Simulation summary

Formula; Symmetry; Case; Theory; Remark; Result; expt.
NbPt2Ti3; Pmc21; -; PET-OMat-S (machine-learned potential); -; "polycrystalline shear modulus in the Voigt-Reuss-Hill approximation 39.80 GPa; Young's modulus E in the Hill approximation 109.6 GPa"; -
PbSe; -; sheet; HSE; -; computed minimum vertical band gap 1.684 eV; -
tetragonal Sr2ZrHfO6; No. 99; -; MACE-MPA-0 (machine-learned potential); -; wavenumber of the lowest-lying optical phonon at the Brillouin zone centre (negative if imaginary) 40.45 cm^-1; -
hexagonal WPCl; No. 187; -; DFT-LDA; -; density of states within about 0.2 eV of the Fermi energy 0.624 states/eV per atom; -
BaPbTi2O6; Pmm2; -; revTPSS; doubtful: it includes the strain energy of another functional's geometry; formation energy -2.73 eV atom⁻¹; -
ZrO2; C2/m; -; rigid-ion Morse (force field); -; "polycrystalline shear modulus in the Voigt-Reuss-Hill approximation 58.34 GPa; Young's modulus E in the Hill approximation 160.0 GPa"; "ZrO2 (monoclinic, P21/c): shear modulus = 96.3 GPa (polycrystal, 298 K); ZrO2 (phase not stated): Young's modulus = 207 GPa (ceramic, typical value)"
orthorhombic InGaAlAs3; No. 25; +1.5% uniaxial strain along [001]; PBE0; -; computed minimum vertical band gap 1.932 eV; -
monoclinic AgGaSeTe; No. 9; -; MACE-MPA-0 (machine-learned potential); -; "polycrystalline shear modulus in the Voigt-Reuss-Hill approximation 14.55 GPa; Young's modulus E in the Hill approximation 38.90 GPa; νH 0.337; longitudinal wave speed cL in a polycrystal 3.263 km s⁻¹; vt (polycrystal) 1.618 km s⁻¹; Debye temperature from elastic constants 176.6 K"; -
CuAu-ordered Ga0.5Al0.5N; -; +4.5% shear strain between [110] and [001]; GGA-PBEsol; -; "wavenumber of the lowest-lying optical phonon at the Brillouin zone centre (negative if imaginary) 250.9 cm^-1; average high-frequency dielectric constant 5.210"; Ga0.5Al0.5N (alloy, P63mc): electronic permittivity = 4.4 (film, in the basal plane, infrared ellipsometry)
rhombohedral Ni3Cu3In2; No. 166; -; MACE-MPA-0 (machine-learned potential); -; "C11 208.2 GPa; C12 103.1 GPa; C13 79.04 GPa; C33 236.4 GPa; C44 24.82 GPa"; -
Ni6GaAl; P4/mmm; +1% biaxial strain in the (001) plane; GGA-PBEsol; -; out-of-plane strain ε⊥ for the (001) orientation -1.292 %; -
Sn3Se2Te; I4/mmm; -; r²SCAN; -; computed electronic band gap 0.00 eV; -
hexagonal MnFeAs; No. 189; +1.5% biaxial strain in the (10-10) plane; PET-OMat-S (machine-learned potential); -; "E_strained − E_unstrained 3.710 meV per atom; mean in-plane stress (negative in compression) 2.870 GPa"; -
příbramite (CuSbSe2); No. 62; +3% biaxial strain in the (001) plane; GGA-PBE; -; atomic volume 25.3 Å³/atom; -
orthorhombic ScTaAl2; No. 31; +2% biaxial strain in the (001) plane; GGA-PBEsol; -; atomic volume 18.7 Å³/atom; -
NiSi2; Fm-3m; -; GGA-PBEsol; -; C44 74.74 GPa; -
orthorhombic ordered Mg0.25Zn0.75O; No. 38; -2.4% uniaxial strain along [010]; PET-OMat-S (machine-learned potential); -; "E_strained − E_unstrained 2.733 meV per atom; σ (uniaxial, tension positive) -2.972 GPa"; -
orthorhombic Ti4CN3; No. 65; +2% biaxial strain in the (001) plane, other dimensions held; GFN1-xTB (tight binding); -; "E_strained − E_unstrained 13.74 meV per atom; mean in-plane stress (negative in compression) 10.29 GPa"; -
ScTa2Fe; P4/mmm; -; SevenNet-l3i5 (machine-learned potential); -; bulk modulus B 144 GPa; -
GaAl2BAs4; Pm; -; HSE03; -; computed minimum vertical band gap 0.936 eV; -
rhombohedral CdZn3S2Se2; No. 160; +2.4% biaxial strain in the (11-20) plane; r²SCAN; -; static dielectric constant κ 9.8; -
tetragonal MnNi2Si; No. 123; -; GGA-PBEsol; -; atomic volume 11.3 Å³/atom; -
trigonal Ga4TeSeS2; No. 156; +0.8% biaxial strain in the (0001) plane; HSE06@PBE; -; computed minimum vertical band gap 0.859 eV; -
CuPt-ordered Ga0.5Al0.5As; -; +2.4% uniaxial strain along [0001]; GW (G₀W₀@PBE); -; computed minimum vertical band gap 1.581 eV; -
rhombohedral ordered Hg3Sb1.5As0.5; No. 166; -; SevenNet-l3i5 (machine-learned potential); -; atomic volume 32.3 Å³/atom; -
hexagonal NbVSe2Te2; No. 187; at 3 GPa; PBE+D3(BJ); -; "a 3.368 angstrom; lattice parameter c 12.73 angstrom; theoretical density 7.393 g/cm³; average nearest-neighbour interatomic distance 2.626 angstrom"; -
tetragonal Sr2TiRuO6; No. 87; -3% biaxial strain in the (110) plane; GGA-PBEsol; -; density of states within about 0.2 eV of the Fermi energy 0.550 states/eV per atom; -
trigonal Ti2Pt3Se10; No. 164; -; DFT-LDA; doubtful; density of states within about 0.4 eV of the Fermi energy 0.314 states/eV per atom; -
SnPtS4; -; sheet, +3.6% biaxial strain in its plane; GGA-PBEsol; -; electron affinity (EA) 4.90 eV; -
Y2Ni2BiSb; R3m; -; PET-OMat-S (machine-learned potential); -; formation energy -0.78 eV atom⁻¹; -
TiNbCN; Cm; -0.75% biaxial strain in the (001) plane; r²SCAN; -; "a 13.40 angstrom; unit cell dimension b 3.060 angstrom; lattice parameter c 6.217 angstrom; theoretical density 6.699 g/cm³; average nearest-neighbour interatomic distance 2.143 angstrom; shortest center-to-vertex distance in the Ti coordination polyhedron 2.103 angstrom"; -
Mo2N; I41/amd; -; CHGNet 0.3.0 (machine-learned potential); -; atomic volume 12.2 Å³/atom; volume = 11.76 Å³/atom (diffraction)